rev-vdW-DF2 run on ZrSe₃ (space group P2₁/m) finished: mean atomic volume = 23.9 Å3/atom [measured: volume = 23.74 Å³/atom (diffraction)]
r2SCAN+rVV10 run on CsCl-type MgRh (space group Pm-3m) finished: theoretical bandgap = 0.00 eV
HSE run on KAg₁₅Ga₁₆Se₂₄S₈ (space group P1) finished: theoretical band gap in the presence of spin-orbit coupling = 1.60 eV, ρ_calc = 5.21 g/cm³, signed distance to the hull of all other phases (positive above) = 17 meV/atom
G0W0@r2SCAN, with spin-orbit coupling where it matters, at 300 K run on InGa₃O₆ (space group Cm), start: r²SCAN, carriers: both finished: m*_DOS (electrons, G0W0) = 0.25 mₑ, G0W0 hole density-of-states effective mass = 5.35 mₑ
r²SCAN run on ZrNb₂Fe₉(101̄7) surface (space group R3̄m) finished: work function = 4.03 eV
r2SCAN+rVV10 run on K2Pt3SnSe6 (space group R-3m) finished: mean atomic volume = 25.6 Å3/atom
r2SCAN+rVV10 run on ScV₃O₉ (space group P2₁/m) finished: heat of formation = -2.75 eV atom⁻¹
HSE run on GeMoO₄ (space group C2/m) finished: magnetic moment per atom = 0.00 μ_B/atom
r²SCAN run on Sr₂NbO₄(001) surface (space group Cmce) finished: surface energy γ = 0.96 J/m2
optB86b-vdW run on ScIn2Se4 (space group R-3m) finished: magnetic moment per atom = 0.00 μ_B/atom
r2SCAN+rVV10 run on MgZnSe₂ (space group P4̄m2) finished: ρ_calc = 4.25 g/cm³, signed distance to the hull of all other phases (positive above) = 27 meV/atom, E_coh = 3.34 eV atom⁻¹
r²SCAN run on Hf₇TiO₁₆ (space group P1̄) finished: mean atomic volume = 11.3 Å3/atom
r²SCAN run on Zr5Si2Bi2 (space group Cmce) finished: mean atomic volume = 21.6 Å3/atom
G0W0@r2SCAN, before the exciton run on PbSb2O6-type SrSb₂O₆ finished: one-shot GW bandgap before subtracting the exciton binding energy = 5.78 eV
r²SCAN run on Zr2TiN (space group Immm), dilute Sn solute finished: Sn solution enthalpy = 1.42 eV, enthalpy of solution of Sn at saturation = 3.11 eV, lattice volume change per dissolved tin atom = -0.4 Å³
r²SCAN run on LiBa₁₅Zr₁₀O₃₅ (space group I4̄), no spin finished: heat of formation = -3.38 eV atom⁻¹